First-principles data

r2SCAN gives alumina (Al2O3) (space group Cmc2_1, orthorhombic) ((001) in-plane biaxial strain of +3%) a min. optical phonon freq. at Γ (imag. as negative) of 180.7 1/cm, an average κL at room temperature of 44.43 W m-1 K-1 and a mean phonon thermal conductivity κph at room temperature, excluding phonon-isotope scattering of 44.52 W m-1 K-1. When unstrained Al2O3 (phase not stated) is measured, the thermal conductivity is 30 W/(m K) (298 K, bulk).
PBEsol gives Ga2BAs3 (space group P3m1, trigonal) a min. optical phonon freq. at Γ (imag. as negative) of 55.78 1/cm.
rigid-ion Morse (force field) gives zirconium germanate (ZrGeO4) (space group I4_1/a, tetragonal) (under biaxial strain of +1.6% in the (100) plane, other dimensions fixed) a min. optical phonon freq. at Γ (imag. as negative) of 154.2 1/cm.
r2SCAN gives delta′-niobium nitride (space group P6_3/mmc, hexagonal) (ε_[1-100] = +0.75%, uniaxial) a min. optical phonon freq. at Γ (imag. as negative) of 170.8 1/cm.
PBEsol predicts that Na2SnGeCl6 (space group R3, rhombohedral) has a min. optical phonon freq. at Γ (imag. as negative) of 46.92 1/cm, an average high-frequency dielectric constant of 3.605, a static refractive index n(0) averaged over directions of 1.899 and a Δn (ne − no) of -0.001.
PBEsol predicts that CsNa2SbSeS3 (space group Cm, monoclinic) has a min. optical phonon freq. at Γ (imag. as negative) of 42.86 1/cm, an average high-frequency dielectric constant of 4.199 and a static refractive index n(0) averaged over directions of 2.049.
r2SCAN predicts that TiGeO4 (space group I-4m2, tetragonal) has a min. optical phonon freq. at Γ (imag. as negative) of 195.4 1/cm, an average high-frequency dielectric constant of 4.857, a static refractive index n(0) averaged over directions of 2.204 and a Δn (ne − no) of 0.024.
r2SCAN predicts that Rh2O3(II)-type gallium oxide (+2% strain along [001], no Poisson relaxation) has a min. optical phonon freq. at Γ (imag. as negative) of 134.1 1/cm.
PBEsol predicts that TiTaAl2 (space group Cmmm, orthorhombic) has a min. optical phonon freq. at Γ (imag. as negative) of 125.3 1/cm, an electron-phonon coupling parameter of 0.448 and an electron mean free path λ (300 K) of 6.617 nm.
PBEsol predicts that spinel ZnGa2O4 (space group Fd-3m) (-1.5% uniaxial strain along [110]) has a min. optical phonon freq. at Γ (imag. as negative) of 123.2 1/cm.
PET-MAD-S 1.6+D3(BJ) (machine-learned potential) predicts that indium arsenide (InAs) (space group Pa-3, cubic) has a min. optical phonon freq. at Γ (imag. as negative) of 51.04 1/cm.
PBEsol predicts that MgGa2GeN4 (space group I-42m, tetragonal) (ε_[001] = -1%, uniaxial) has a min. optical phonon freq. at Γ (imag. as negative) of 202.1 1/cm.
HSE06 predicts that Ta2W2Re (space group I4mm, tetragonal) has a min. optical phonon freq. at Γ (imag. as negative) of 104.1 1/cm.
PET-OMat-S (machine-learned potential) predicts that Zn4SeS2Te (space group Cm, monoclinic) (ε_[100] = +2.4%, uniaxial) has a min. optical phonon freq. at Γ (imag. as negative) of 45.34 1/cm.
PBEsol gives Na2InRhCl6 (space group R3, rhombohedral) (at the lattice parameters of Na2LiRhCl6) a min. optical phonon freq. at Γ (imag. as negative) of 69.01 1/cm.
PET-OMAD-S+D3(BJ) (machine-learned potential) gives H3F2 (space group P1) (at 4.5 GPa) a min. optical phonon freq. at Γ (imag. as negative) of 71.71 1/cm.
PBEsol gives TiAu2 (space group I4/mmm, tetragonal) (+2.4% strain along [100], no Poisson relaxation) a min. optical phonon freq. at Γ (imag. as negative) of 111.8 1/cm.
r2SCAN predicts that chalcopyrite cadmium germanium phosphide ((001) in-plane biaxial strain of +0.5%) has a min. optical phonon freq. at Γ (imag. as negative) of 64.96 1/cm.
r2SCAN gives Ge7C (space group Amm2, orthorhombic) a min. optical phonon freq. at Γ (imag. as negative) of 61.70 1/cm.
r2SCAN gives ordered Mg0.6Cd0.4O (space group R-3m, rhombohedral) a min. optical phonon freq. at Γ (imag. as negative) of 76.39 1/cm, an average κL at room temperature of 8.575 W m-1 K-1, a lattice thermal conductivity κ⊥ (normal to c) at room temperature of 9.934 W m-1 K-1, a c-axis κ_lat at room temperature of 5.856 W m-1 K-1 and a mean phonon thermal conductivity κph at room temperature, excluding phonon-isotope scattering of 8.831 W m-1 K-1.
PBEsol predicts that In4N3As (space group P3m1) (-2.4% uniaxial strain along [0001]) has a min. optical phonon freq. at Γ (imag. as negative) of 30.30 1/cm.
HSE06 predicts that Na5Ga2 (space group R-3m, rhombohedral) has a min. optical phonon freq. at Γ (imag. as negative) of 26.03 1/cm.
CHGNet 0.3.0 (machine-learned potential) gives TaMo4 (space group I4/m, tetragonal) ((001) in-plane biaxial strain of +1.2%) a min. optical phonon freq. at Γ (imag. as negative) of 51.90 1/cm.
PBEsol gives MnAl (space group Pm-3m) (-1.6% biaxial strain in the (110) plane) a min. optical phonon freq. at Γ (imag. as negative) of 340.2 1/cm.
HSE06 gives rutile ruthenium dioxide ((001) in-plane biaxial strain of -1.5%) a min. optical phonon freq. at Γ (imag. as negative) of 196.5 1/cm.
HSE06 gives BaAuSn (space group P63/mmc) (-0.75% biaxial strain in the (11-20) plane) a min. optical phonon freq. at Γ (imag. as negative) of 33.49 1/cm.
PBEsol predicts that titanium dioxide-II ((001) in-plane biaxial strain of -1%) has a min. optical phonon freq. at Γ (imag. as negative) of 149.3 1/cm, an average high-frequency dielectric constant of 7.479 and a static refractive index n(0) averaged over directions of 2.735. When unstrained TiO2 (P42/mnm) is measured, the electronic permittivity is 6.34 (average over crystal directions). When unstrained TiO2 (anatase, I41/amd) is measured, the refractive index is 2.554 (at 589 nm).
EAM (force field) predicts that ZrNiCu4 (space group F-43m, cubic) has a min. optical phonon freq. at Γ (imag. as negative) of 61.05 1/cm.
PET-OMAD-S (machine-learned potential) predicts that SrSnSe2 (space group R-3m, rhombohedral) has a min. optical phonon freq. at Γ (imag. as negative) of 58.86 1/cm.
MACE-MPA-0 (machine-learned potential) predicts that NbZn2 (space group P6/mmm) has a min. optical phonon freq. at Γ (imag. as negative) of 103.0 1/cm.
PET-OMat-S (machine-learned potential) predicts that LaAlTa2O8 (space group Imm2, orthorhombic) has a min. optical phonon freq. at Γ (imag. as negative) of 33.61 1/cm.
PET-OMAD-S+D3(BJ) (machine-learned potential) predicts that Mg2CdZnS4 (space group I-42m, tetragonal) has a min. optical phonon freq. at Γ (imag. as negative) of 71.45 1/cm, an average κL at room temperature of 7.512 W m-1 K-1, a lattice thermal conductivity κ⊥ (normal to c) at room temperature of 8.200 W m-1 K-1, a c-axis κ_lat at room temperature of 6.136 W m-1 K-1 and a mean phonon thermal conductivity κph at room temperature, excluding phonon-isotope scattering of 7.698 W m-1 K-1.